formula & symmetry & case & functional & calculated smallest direct gap [eV] & observed \\
\hline
SnGeTe2 & R-3m & - & DFT-PBE & 0.275 & - \\
GaInSSe & - & isolated sheet, +0.75% equibiaxial in-plane strain & HSE06@PBE & 2.186 & - \\
W5S6Se4 & #8 & under biaxial strain of -0.8% in the (001) plane & PBE+D3(BJ) & 1.328 & - \\
barium difluoride & #225 & cell parameters taken from SrF2 & DFT-PBE & 7.698 & unstrained BaF2 (fluorite, Fm-3m): smallest direct gap 11.0 eV (single crystal, Γ15-Γ1 interband transition, above exciton peak, reflection spectra) \\
Ta2SrBa3O9 & #164 & under biaxial strain of -1.5% in the (0001) plane & HSE06@PBE & 5.350 & - \\
Al2YLaO6 & #121 & uniaxial strain ε = -1.6% along [100] & hybrid DFT (HSE06) & 5.091 & - \\
CeTh2O6 & #71 & uniaxial strain ε = -0.8% along [001] & r2SCANh & 3.088 & - \\
2H-molybdenum(IV) telluride & - & under biaxial strain of +0.75% in the (0001) plane & rev-vdW-DF2 & 0.968 & unstrained MoTe2 (P63/mmc): smallest direct gap 1.03 eV (room-temperature photoluminescence) \\
Na3BN2 & P21/c & -1.6% biaxial strain in the (100) plane & HSE06@PBE & 3.108 & - \\
Ge2CO2 & - & isolated sheet, +3% equibiaxial in-plane strain & PW91 & 1.626 & - \\
La2SSe2 & #187 & - & HSE06@PBE & 2.649 & - \\
AlInSc2N4 & #10 & - & DFT-PBE & 1.500 & - \\
GeSiCSn & #31 & uniaxial strain ε = -1% along [001] & GW (G0W0 from PBE) & 0.606 & - \\
SnSiS2Se2 & - & isolated sheet, +3% equibiaxial in-plane strain & r2SCAN+D3(BJ) & 0.997 & - \\
Zn3MgO4 & #156 & - & GW (G0W0 from PBE) & 2.535 & Mg0.25Zn0.75O (alloy, wurtzite, P63mc): band gap 3.8 eV (film, 300 K, optical absorption) \\
Ga4P3As & Amm2 & - & DFT-PBEsol & 1.257 & - \\